Calculated properties

When rhombohedral Cr1 F6 Sr1 (space group R-3m) is calculated with r2SCAN, the maximum site-projected spin moment is 1.788 μ_B. When monoclinic Au1 Co1 Na2 O4 (space group Pm) (2 GPa) is calculated with PBEsol+SOC, the maximum site-projected spin moment is 1.482 μ_B and the largest orbital moment magnitude on any atom is 0.143 μ_B. When orthorhombic Au2 U1 (space group Cmmm) (+3% (001) biaxial strain) is calculated with PBEsol (remark: doubtful: the result may have an error that comes from the set-up or the analysis), the maximum site-projected spin moment is 2.238 μ_B. Experimentally, unstrained Au2 U1 (P6/mmm) has an ordered moment of 1 μB (for U, 2 K, magnetometry and neutron diffraction). When LiLa2RuO6 (space group P21/c) is calculated with r2SCAN, the maximum site-projected spin moment is 2.014 μ_B and the median optical transition energy E_med is 6.663 eV. When it is measured, the ordered moment is 2.2 μB (for Ru, give or take 0.2, by neutron diffraction). When monoclinic Fe1 I1 O1 (space group P2/c) is calculated with vdW-DF-C09, the maximum site-projected spin moment is 3.583 μ_B. When Rb2CuCrCl6 (space group P-3m1) (spins up-up-down) is calculated with LDA (VWN)+U, the maximum site-projected spin moment is 2.893 μ_B and the ΔE relative to the FM-initialised state is -1.025 meV per Cr atom. We ran LDA on monoclinic As1 Cr1 S4 (space group C2/m) (starting from the C2 structure) and found that its maximum site-projected spin moment is 2.694 μ_B. When triclinic Cu1 F6 Zr1 (space group P-1) is calculated with PBEsol, the maximum site-projected spin moment is 0.762 μ_B. When OsHBr2Cl4 (space group C2/m) (-3% biaxial strain in the (100) plane) is calculated with TASK, the maximum site-projected spin moment is 2.041 μ_B. When inverse Heusler Mn2CoAl (+1.8% [110]/[001] shear strain) is calculated with TASK, the maximum site-projected spin moment is 3.655 μ_B. We ran PBEsol on cubic Al2 Er1 (space group Fd-3m) (+1.6% (001) biaxial strain) and found that its maximum site-projected spin moment is 2.477 μ_B and its average in-plane normal stress (+ tensile, − compressive) is 2.194 GPa. As measured, unstrained Al2 Er1 (Fd-3m) has an ordered moment of 8.8 μB (for Er, neutron diffraction). When cubic Cs2 I6 Np1 (space group Fm-3m) is calculated with PBEsol, the maximum site-projected spin moment is 3.227 μ_B, the elastic tensor component C11 is 7.45 GPa, the elastic tensor component C12 is 10.91 GPa and the elastic tensor component C44 is 6.70 GPa. When rhombohedral Cr1 F6 Sb1 (space group R-3) is calculated with PBEsol+U, the maximum site-projected spin moment is 2.821 μ_B. We ran vdW-DF-cx on H4FeO2Cl2 (space group C2/m) (+3% uniaxial strain along [001], other dimensions held) and found that its maximum site-projected spin moment is 3.533 μ_B and its σ (uniaxial, tension positive) is 1.436 GPa. We ran r2SCAN on monoclinic Co1 Ga2 O6 Sr2 (space group C2/m) and found that its maximum site-projected spin moment is 2.682 μ_B. When MnC2N2S2 (space group C2/m) (spins parallel) is calculated with B3PW91, the maximum site-projected spin moment is 4.469 μ_B. In experiments on MnC2N2S2 (C2/m), the ordered moment is 4.02 μB (for Mn, at 1.5 K, by neutron diffraction, on a powder). We ran HSE06 on KRuO3 (space group P21/c) (+0.5% biaxial strain in the (001) plane) and found that its maximum site-projected spin moment is 0.493 μ_B. When monoclinic Hf1 S6 V1 Zr1 (space group Cm) (antiferromagnetic order between adjacent (110) planes) is calculated with HSE06+D3(BJ), the maximum site-projected spin moment is 1.038 μ_B. When trigonal Ba3 Fe3 O14 Si2 Ta1 (space group P321) (moments aligned ↑↑↓) is calculated with SOGGA, the maximum site-projected spin moment is 3.881 μ_B and the ΔE vs. the FM-start solution is -56.62 meV per Fe atom. When tetragonal Fe1 Mn1 S2 (space group P-4m2) ((001) biaxial strain, ε∥ = -1.5%, ε⊥ = 0) is calculated with HSEsol (remark: not the ground state; doubtful), the maximum site-projected spin moment is 3.818 μ_B. We ran LDA (VWN) on hexagonal Se2 Te4 V3 (space group P-6m2) and found that its maximum site-projected spin moment is 0.738 μ_B. We ran r2SCAN on cubic Al1 Cr1 F6 (space group Fm-3m) and found that its maximum site-projected spin moment is 2.540 μ_B. When tetragonal Cl1 Ho1 O4 Sb2 (space group P4/mmm) is calculated with HSE06, the maximum site-projected spin moment is 3.956 μ_B. We ran r2SCAN on tetragonal Co1 Pd1 Pt2 (space group P4/mmm) (moments alternating up-down-up-down) and found that its maximum site-projected spin moment is 2.162 μ_B.